Within PBEsol+DMFT, Zr3NbC2N2 in P-6m2 is found to have a highest long-lived on-site d-electron moment in the paramagnetic (PM) phase of 0.066 μ_B, a highest instantaneous on-site magnetic moment of the d electrons of 1.653 μ_B and a quasiparticle mass renormalization of 1.012.
InGaAl2N4 in Pmm2 was studied in PET-MAD-S 1.6 (machine-learned potential), where its ΔHf equals -0.97 eV per atom.
Within HSEsol, ZnRh2 in Fd-3m is found to have a theoretical bandgap of 0.00 eV.
Sr2AgGa3 in P-6m2 was studied in GGA-PBEsol, where its C33 equals 32.00 GPa, its C44 equals 27.63 GPa, its unscreened plasma energy averaged over polarisation directions equals 4.555 eV, its intraband plasma frequency ωp (E ∥ ab) equals 4.501 eV, its c-axis Drude plasma frequency equals 4.661 eV and its product of resistivity and electron mean free path, averaged over directions equals 13.70 10⁻¹⁶ Ω m².
PdGa2 in Fm-3m was studied in LDA, where its electronic density of states near the Fermi level (within about 0.2 eV) equals 0.361 states/eV per atom, its mean magnitude of the group velocity on the Fermi surface equals 11.20 10⁵ m/s, its arithmetic mean of the Voigt and Reuss shear moduli equals 21.71 GPa, its VRH-averaged elastic modulus E equals 61.51 GPa, its C11 equals 142.9 GPa and its C12 equals 112.5 GPa.
Within PET-OMat-S (machine-learned potential), InB3PSb3 in Pmm2 is found to have a ΔHf of 0.26 eV per atom.
Experimentally, Li3NbO4 (C2/m) has a volume of 9.39 Å³/atom (20 K, diffraction). lithium orthoniobate in C2/m was studied in r²SCAN, where its V/N equals 9.3 Å3/atom.
SnSi3O8 in Cmmm (lattice parameters set to GeSi3O8 values) was studied in LDA, where its theoretical bandgap equals 4.86 eV.
CsNa2InCl6 in R3 was studied in GGA-PBEsol, where its frequency of the lowest Γ-point optical mode (negative values denote imaginary frequencies) equals 27.22 cm-1, its average high-frequency dielectric constant equals 2.801, its directionally averaged long-wavelength refractive index equals 1.674 and its optical birefringence (extraordinary minus ordinary) equals -0.010.
Within r²SCAN, Ir2CuTa in Fm-3m is found to have a ΔHf of -0.46 eV per atom.
MgY2Cu in P4/mmm was studied in MACE-MPA-0 (machine-learned potential), where its frequency of the lowest Γ-point optical mode (negative values denote imaginary frequencies) equals 87.44 cm-1.
Within r2SCAN+D3(BJ)-ATM, KTlAgTaSe4 in I222 is found to have a hole effective mass (harmonic mean over directions) of 0.923 m0.
TaMoPd10 in C2/m was studied in r²SCAN, where its electronic density of states near the Fermi level (within about 0.4 eV) equals 0.657 states/eV per atom.
Within r²SCAN, SrMg2In3Pd2 in Cm is found to have a density of 6.287 g/cm³, a mean nearest-neighbour distance of 2.744 Å, a unit cell dimension a of 13.09 Å, a lattice parameter b of 4.347 Å, a c of 8.124 Å and a ∠(a, c) of the conventional cell of 127.6 degrees.
Within PET-OMat-S (machine-learned potential), InGa6As5Sb2 in Imm2 is found to have a frequency of the lowest Γ-point optical mode (negative values denote imaginary frequencies) of 34.34 cm-1.
Mo4Si3Ge in C2/m was studied in GGA-PBEsol (remark: doubtful: it relaxed to a cell whose proportions differ from the given one's by over 8%), where its compression modulus equals 205 GPa.
Within SevenNet-0 (machine-learned potential), Sr2CuInO3S in P4/nmm is found to have a ΔHf of -1.83 eV per atom.
WAl2Cu in P4/mmm was studied in GGA-PBEsol, where its frequency of the lowest Γ-point optical mode (negative values denote imaginary frequencies) equals 93.03 cm-1.
MnRuZn4 in P4/mmm was studied in HSEsol (remark: doubtful: it relaxed to a cell whose proportions differ from the given one's by over 8%), where its magnetic moment per atom equals 0.77 μB per atom.
Within r²SCAN, MgCd2Zn4O7 in Cm is found to have a frequency of the lowest Γ-point optical mode (negative values denote imaginary frequencies) of 68.18 cm-1.
Within HSE03, VNi in P4/nmm is found to have a theoretical bandgap of 0.00 eV.
Within HSE12s, K2TiBr4Cl2 in I4/mmm is found to have a theoretical lowest direct band-gap energy E_dir of 2.790 eV.
Be2Zn5S4Se3 in R3m was studied in GGA-PBEsol, where its C13 equals 43.66 GPa, its C33 equals 156.3 GPa, its C44 equals 30.01 GPa, its Poisson's ratio (Voigt–Reuss–Hill average) equals 0.298, its longitudinal wave velocity of the polycrystalline aggregate equals 5.270 km/s and its transverse elastic wave velocity in the polycrystal equals 2.828 km/s.
Within GGA-PBEsol, wurtzite boron phosphide in P6_3mc ([0001] axis strained uniaxially by +1.6%) is found to have an elastic strain energy of 4.045 meV/atom and a longitudinal stress in uniaxial tension (+) or compression (−) of 7.059 GPa.
Within HSE, RbBeCl3 in Cmc21 is found to have a theoretical bandgap of 6.70 eV.
Ga4PSb3 in Cm ((001) plane strained biaxially by -2.4%) was studied in r²SCAN, where its electronic density of states near the Fermi level (within about 0.2 eV) equals 0.015 states/eV per atom, its elastic strain energy equals 11.59 meV/atom and its average in-plane stress (tensile positive) equals -3.021 GPa.
Within r²SCAN, Mg4ZnS5 in I4/m is found to have a V/N of 17.3 Å3/atom.
Within GGA-PBEsol, ScNaF4 in P4/mmm is found to have a C33 of 123.4 GPa, a C44 of 23.31 GPa, a Poisson's ratio (Voigt–Reuss–Hill average) of 0.282, a longitudinal wave velocity of the polycrystalline aggregate of 6.394 km/s, a transverse elastic wave velocity in the polycrystal of 3.525 km/s and a Debye temperature (elastic) of 517.8 K.
Au4Ag2ZnCd in I4/mmm (+3% uniaxial strain along [110], other dimensions held) was studied in r²SCAN, where its electronic density of states near the Fermi level (within about 0.2 eV) equals 0.279 states/eV per atom, its elastic strain energy equals 5.468 meV/atom and its longitudinal stress in uniaxial tension (+) or compression (−) equals 3.250 GPa.
Within HSE06+BSE, RbY2TlS4 in P-6m2 is found to have a BSE refractive index at 589 nm of 2.637.
As measured, NaMgAs (P4/nmm) has a volume of 23.18 Å³/atom (diffraction). Within mBEEF, NaMgAs in P-6m2 is found to have a V/N of 25.3 Å3/atom.
PtRh3 in Cmmm was studied in LDA, where its electronic density of states near the Fermi level (within about 0.2 eV) equals 1.419 states/eV per atom and its mean magnitude of the group velocity on the Fermi surface equals 4.284 10⁵ m/s.